Computed values

According to DFT-PBE, Al7 Ba1 Ge1 Sr1 (P4mm, no. 99) (under biaxial strain of +2% in the (001) plane) has a near-Fermi-level density of states (DOS, window half-width ≈ 0.2 eV) of 0.341 states/eV per atom, an energy relative to the unstrained structure of 4.668 meV atom⁻¹ and an average in-plane normal stress (+ tensile, − compressive) of 1.678 GPa.
When MgO (Fm-3m) is measured, the band gap is 7.7 eV (approximate). At the DFT (r2SCAN) level, B4 magnesium oxide shows a computed smallest direct gap of 4.227 eV.
When unstrained Si (Fd-3m) is measured, the volume is 20.02 Å³/atom (diffraction). At the SCC-DFTB (tight binding) level, hexagonal diamond silicon (P6<sub>3</sub>/mmc, no. 194) (under biaxial strain of -1.5% in the (0001) plane) shows a cell volume per atom of 19.9 Å³/atom.
At the DFT-PBE level, HfV5CN5 (P3m1) (-3.6% biaxial strain in the (0001) plane) shows a cell volume per atom of 9.0 Å³/atom.
According to DFT-PBEsol, O6 Si2 Zr1 (C222, no. 21) ((100) biaxial strain, ε<sub>∥</sub> = -4.5%, ε<sub>⊥</sub> = 0) has a computed band gap of 4.88 eV.
At the PET-MAD-S 1.6 (machine-learned potential) level, yuanjiangite (AuSn) (ε_[11-20] = -2%, uniaxial) (remark: without LO-TO splitting) shows a maximum zone-center phonon frequency (no LO-TO splitting) of 157 cm^-1.
At the PBE+D3(BJ) level, B5 N6 Sc1 (Amm2, no. 38) (same cell size and shape as AlB<sub>5</sub>N<sub>6</sub>) shows a computed smallest direct gap of 1.020 eV.
At the SCAN level, Li2 Mo1 O6 Zr1 (R3, no. 146) shows a computed band gap of 2.93 eV.
According to SevenNet-0 (machine-learned potential), Al4 As1 P2 Sb1 (Pmm2, no. 25) (ε_[001] = +1.5%, uniaxial) (remark: without LO-TO splitting) has a maximum zone-center phonon frequency (no LO-TO splitting) of 383 cm^-1.
According to DFT-PBE, Ag3 Bi2 Sc1 Se6 (P-3m1, no. 164) has an electron effective mass m* of 0.14 m_e.
According to DFT-PBEsol, Cl1 Mn2 P1 (P3m1, no. 156) (NSP calculation) has a cell volume per atom of 12.8 Å³/atom.
According to r2SCAN+D3(BJ), Al3 In2 Sb5 (R3m, no. 160) (remark: doubtful) has an electron effective mass m* of 0.09 m_e.
Experiment gives FeSi (P213) a smallest direct gap of 0.08 eV (single crystal, 4.2 K, infrared reflectivity and THz spectroscopy). At the hybrid DFT (HSE06) level, epsilon-FeSi (P213) (remark: doubtful: the step to a band edge, which was taken from another method's bands, may not hold here) shows a computed smallest direct gap of 1.452 eV.
According to DFT-PBEsol, Al1 Co2 Mo1 (Fm-3m, no. 225) (ε_[001] = +3%, uniaxial) has a magnetization M of 0.52 Bohr magnetons per atom.
Measurements on InAs (F-43m) find a bulk modulus of 59.1 GPa (300 K, average of literature values). At the DFT-PBEsol level, indium arsenide (P6<sub>3</sub>/mmc, no. 194) shows a bulk elastic modulus of 70 GPa.
At the PBE+D3(BJ) level, I4 Pb1 Zn1 (P3m1, no. 156) (under biaxial strain of -2.4% in the (0001) plane) shows a computed band gap of 1.34 eV.